First-principles data

[HISS] AlAs2Ga4InSb4 (C2): calculated band gap = 0.97 eV
[PBE0] LaO10Pd4Y3 (Pm), +2.4% isotropic strain within the (001) plane: calculated direct band gap = 3.542 eV
[DFT-PBEsol] GaAl3N4 (R3m): lowest ω_opt(Γ) (< 0 if imaginary) = 124.9 cm^-1, average ε∞ = 4.917, isotropically averaged refractive index n(λ → ∞) = 2.217, double refraction (ne − no) = -0.004
[DFT-PBEsol] ScFe (Pm-3m): atomic volume = 14.8 Å³/atom
[PET-OMAD-S (machine-learned potential)] HfPt2Ga (P63/mmc), +0.75% biaxial strain in the (11-20) plane: lowest ω_opt(Γ) (< 0 if imaginary) = 57.16 cm^-1
[DFT (LDA)] CuIr3 (Pmmm): DOS near EF (about ±0.2 eV) = 0.939 states/eV per atom, ⟨vF⟩ = 3.917 10⁵ m/s
[DFT-PBEsol] AsSbSiZn (I2_12_12_1): hole conductivity effective mass (directional harmonic mean) = 0.092 m_0, modulus of rigidity (Hill average) = 36.66 GPa, modulus of elasticity (Hill average) = 92.38 GPa, largest normal-mode wavenumber at the simulation cell's Brillouin-zone center = 360.2 cm^-1, ΔH_mix relative to ZnSiAs2 (I-42d) and ZnSiSb2 (I-42d) = 31.37 meV per atom, Poisson's ratio from the Hill-averaged bulk and shear moduli = 0.260
[PET-OMAD-S (machine-learned potential)] Mo5Nb3 (Im-3m): B0 = 217 GPa
[DFT (r2SCAN)] Al6Si5 (R-3c): formation energy per atom = 0.14 eV per atom
[BLYP] Al3Ir2La (P6/mmm): DOS near EF (about ±0.2 eV) = 0.596 states/eV per atom
[MACE-MPA-0+D3(BJ) (machine-learned potential)] BiSI (bismuth sulfide iodide) (C2/m): formation energy per atom = -0.66 eV per atom [experimental value: BiSI (Pnma): formation enthalpy -116.3 kJ/mol (powder, 298 K, decomposition pressure measurements)]
[DFT-PBEsol] BaNb2O6 (barium metaniobate) (Pbam): B0 = 126 GPa
[rSCAN] Mg3O4Zn (I4/mmm) (remark: doubtful: it includes the strain energy of another functional's geometry): formation energy per atom = -2.69 eV per atom
[SevenNet-0 (machine-learned potential)] LaScIn4 (P6/mmm) (remark: without LO-TO splitting): highest optical phonon frequency at Γ = 131 cm^-1
[DFT (r2SCAN)] GaInLa2O6 (R-3): ρ = 7.182 g/cm3, mean nearest-neighbour distance = 2.080 Å, length of lattice vector a = 5.726 Å, lattice parameter c = 13.64 Å, average distance from Ga to its 6 nearest neighbors = 1.985 Å, average distance from In to its 6 nearest neighbors = 2.143 Å
[hybrid DFT (HSE06)] D019 Fe3Sn, +0.5% [1-100] uniaxial strain: DOS near EF (about ±0.2 eV) = 0.314 states/eV per atom, spin polarization P close to the Fermi level = -23.52 %, highest spin moment of any atom = 3.079 μB, strain energy per atom = 0.108 meV per atom, uniaxial normal stress (compression negative) = 0.529 GPa [experimental value: unstrained Fe3Sn (D0_19, P63/mmc): ordered moment 2.27 μB (for Fe, 77 K)]